{"formula": "GaAlNP", "sg": "R3m", "case": "at 2.5 GPa", "xc": "PET-OMat-S (machine-learned potential)", "mean atomic volume [Å^3/atom]": 15.1}
{"formula": "tetragonal O6 Sn1 Sr2 Zr1", "sg": "P4/mmm, tetragonal", "case": "external pressure of 6 GPa", "xc": "DFT (PBE)", "mean atomic volume [Å^3/atom]": 13.8}
{"formula": "tetragonal La1 N4 Ta1 Zn2", "sg": "I-4m2, tetragonal", "xc": "DFT (PBEsol)", "mean atomic volume [Å^3/atom]": 12.9}
{"formula": "tetragonal Au2 Se4 Sr1", "sg": "I4_1/a, tetragonal", "xc": "DFT (PBEsol)", "mean atomic volume [Å^3/atom]": 25.2}
{"formula": "rhombohedral Fe2 O3", "sg": "R-3c, rhombohedral", "case": "-4.5% (0001) biaxial strain", "xc": "rigid-ion Morse (force field)", "mean atomic volume [Å^3/atom]": 9.0, "measured": "unstrained Fe2 O3 (C2/c): volume = 10.07 Å³/atom (293 K, diffraction)"}
{"formula": "orthorhombic ordered Hf0.75Zr0.25O2", "sg": "Amm2, orthorhombic", "case": "+1.6% [100] uniaxial strain", "xc": "PET-OMat-S (machine-learned potential)", "mean atomic volume [Å^3/atom]": 11.4}
{"formula": "baddeleyite-type HfO2", "xc": "DFT (PBE)", "mean atomic volume [Å^3/atom]": 11.5, "measured": "volume = 11.53 Å³/atom (diffraction)"}
{"formula": "macedonite (PbTiO3)", "case": "-1.6% [110] uniaxial strain", "xc": "PET-OMat-S (machine-learned potential)", "remark": "doubtful: it relaxed to a cell whose proportions differ from the given one's by over 8%", "mean atomic volume [Å^3/atom]": 14.0, "measured": "unstrained PbTiO3 (P4mm): volume = 12.67 Å³/atom (158 K, diffraction)"}
{"formula": "trigonal Se", "case": "+1.2% (11-20) biaxial strain", "xc": "PBE+D3", "mean atomic volume [Å^3/atom]": 25.9, "measured": "unstrained Se (P3121): volume = 26.10 Å³/atom (diffraction)"}
{"formula": "orthorhombic O3 Sr1 Ti1", "sg": "Imma, orthorhombic", "case": "-0.8% (001) biaxial strain", "xc": "rigid-ion Morse (force field)", "remark": "doubtful", "mean atomic volume [Å^3/atom]": 11.9, "measured": "unstrained O3 Sr1 Ti1 (Pm-3m): volume = 11.91 Å³/atom (diffraction)"}
{"formula": "hexagonal ZnTe", "sg": "P6_3mc, hexagonal", "xc": "MACE-MPA-0 (machine-learned potential)", "mean atomic volume [Å^3/atom]": 29.9, "measured": "volume = 27.59 Å³/atom (diffraction)"}
{"formula": "trigonal Al3 Ni1 Pt1 Rh1", "sg": "P3m1, trigonal", "xc": "SevenNet-0 (machine-learned potential)", "mean atomic volume [Å^3/atom]": 13.5}
{"formula": "ferroelectric NaNO2", "case": "+1% [010] uniaxial strain", "xc": "DFT (PBE)", "mean atomic volume [Å^3/atom]": 14.0, "measured": "unstrained NaNO2 (Imm2): volume = 13.92 Å³/atom (diffraction)"}
{"formula": "orthorhombic As1 Cl1 In1 Tl1", "sg": "Fmmm, orthorhombic", "xc": "PET-OMat-S (machine-learned potential)", "mean atomic volume [Å^3/atom]": 29.6}
{"formula": "monoclinic Al1 As3 Ga1 In1", "sg": "Cm, monoclinic", "xc": "DFT (r2SCAN)", "mean atomic volume [Å^3/atom]": 24.5}
{"formula": "monoclinic ordered In0.5Al0.5P0.25As0.75", "sg": "Pm, monoclinic", "xc": "DFT-LDA", "mean atomic volume [Å^3/atom]": 24.1}